Simulation summary

| formula | space group | case | method | remark | result | measured |
|---|---|---|---|---|---|---|
| Zn6Rh | C2/c, #15 | (20-1) slab | r²SCAN+rVV10 | - | surface energy per unit area 1.34 J/m² | - |
| Ga3Cu7Li2 | I4/mmm, #139 | - | r2SCAN | - | mean atomic volume 12.2 A^3/atom | - |
| ordered Mg0.8Zn0.2Se | I-4, #82 | - | HSE06 | - | computed smallest direct gap 3.42 eV | - |
| sulvanite-type TaCu3Se4 | - | - | HSE06 | - | computed smallest direct gap 2.99 eV | - |
| GaIn2Cu3Se6 | C2, #5 | - | r2SCAN | - | bulk modulus 64 GPa | - |
| CrAl7Bi4O18 | P2, #3 | - | Meep, on r²SCAN with the gap of HSE06 | - | WGP extinction ratio at 248 nm 0.8 dB; wire-grid polarizer transmittance at 248 nm 97 % | - |
| L12 Pt3Mn | Pm-3m, #221 | (111) slab | r2SCAN | - | surface energy per unit area 1.79 J/m² | - |
| half-Heusler CoMnSb | F-43m, #216 | (110) slab | r2SCAN | - | workfunction 4.31 eV | - |
| Au2Ca | Imma, #74 | (011) slab | r2SCAN | - | surface energy per unit area 0.73 J/m² | - |
| MgZnS2 | P-4m2 | temperature: 300, mass of: Mg, mass: 65.4 | Boltzmann equation in r²SCAN, with Mg's mass set to 65.4 | - | relative coherence contribution to the lattice thermal conductivity at 300 K (BTE, r2SCAN, one element's mass changed) 0.32 %; four-phonon contribution to the total scattering rate of heat-carrying phonons at 300 K with one element's mass modified (BTE, r2SCAN) 16.3 %; mean free path above which phonons carry half of the heat at 300 K (Boltzmann transport equation, r²SCAN, altered mass for one element) 244.6 nm; lattice thermal conductivity along the a axis at 300 K from the Boltzmann transport equation in r2SCAN with the atomic mass of one element changed 27.67 W/(m·K); b-axis lattice thermal conductivity at 300 K (BTE, r2SCAN) with the atomic mass of one element changed 27.67 W/(m·K); κ_L along c at 300 K (r2SCAN BTE, mass of one atomic species changed) 24.78 W/(m·K) | - |
| Al2InN3 | Cmc2_1, #36 | gap: HSE06, wavelength: 589, thickness: 500 | r²SCAN with independent particles and HSE06's gap, at long wavelengths | - | long-wavelength refractive index (IPA) 2.17; static birefringence Δn (IPA) 0.026 | - |
| Ga3K | I-4m2, #119 | - | r2SCAN | - | mean atomic volume 23.8 A^3/atom | volume 24.30 Å³/atom (diffraction) |
| ZrAg2F7 | Cmcm, #63 | - | PBE0 | - | mean atomic volume 15.5 A^3/atom | - |
| W2Ba3O9 | R-3c, #167 | - | HSE06 | - | computed smallest direct gap 5.18 eV; computed E_gap with SO coupling 5.09 eV; mass density 7.31 g/cm3; E_hull (compound itself excluded from the hull) 11 meV per atom | - |
| Al2GaNa4Si3O12Br | Cc, #9 | - | r2SCAN | - | bulk modulus 60 GPa | - |
| Ti8ON3 | P2/m, #10 | (10-1) slab | r2SCAN | - | surface energy per unit area 2.38 J/m² | - |
| Pt2S3 | R-3m, #166 | - | r²SCAN+rVV10 | - | formation energy -0.40 eV per atom | - |
| dolomite-type SrSn(BO3)2 | R-3 | - | r2SCAN | - | static dielectric constant 8.9 | - |
| LuLiTe2 | P3m1, #156 | temperature: 300 | Boltzmann equation in the hybrid HSE06 | - | HSE06-BTE ⟨κ_l⟩ at 300 K 4.13 W/(m·K); HSE06-BTE phonon thermal conductivity at 300 K, minimised over all directions 2.81 W/(m·K); anisotropy factor κ_lat(max)/κ_lat(min) at T = 300 K from the BTE with the HSE06 hybrid functional 1.70; average phonon linewidth as a percentage of frequency at 300 K from a BTE calculation at the HSE06 level 1.89 % | - |
| Nb6Sr14O29 | P1, #1 | (101) slab | r²SCAN+rVV10 | perhaps lowered by a distortion | surface energy per unit area 1.08 J/m² | - |
| InZn3Sc4 | R-3m, #166 | - | Meep, on r²SCAN | - | WGP extinction ratio at 365 nm 24.1 dB; wire-grid polarizer transmittance at 365 nm 65 % | - |
| MoSc2 | P4/nmm, #129 | - | r²SCAN, for the best-conducting or the mean polarisation | above a zero of ε1 at 1.90 eV that is too damped to count | lowest plasmon energy (best-conducting or mean polarization) 11.60 eV | - |
| Zn2V3N | P4_132, #213 | - | r2SCAN | - | magnetic moment per atom 0.00 μB per atom | - |
| chalcopyrite AlCuSe2 | - | temperature: 600, bands: hse06, carriers: holes, doping: 19 | AMSET without the carriers' screening of phonons (r²SCAN's bands fitted to HSE06's, without spin-orbit coupling) | - | AMSET-calculated hole mobility μ_h at 600 K 16 cm²/(V s); AMSET hole mobility along the second-best axis at 600 K 15 cm²/(V s); Fröhlich scattering fraction for holes in the impurity-free crystal at 600 K 98 %; polar optical phonon scattering rate of holes in the pure crystal at 600 K 101.9 per ps; μ_p from AMSET at 600 K and 10¹⁹ holes/cm³ 11 cm²/(V s); p-type conductivity at p = 10¹⁹ cm⁻³ and 600 K (AMSET) 18 S/cm | - |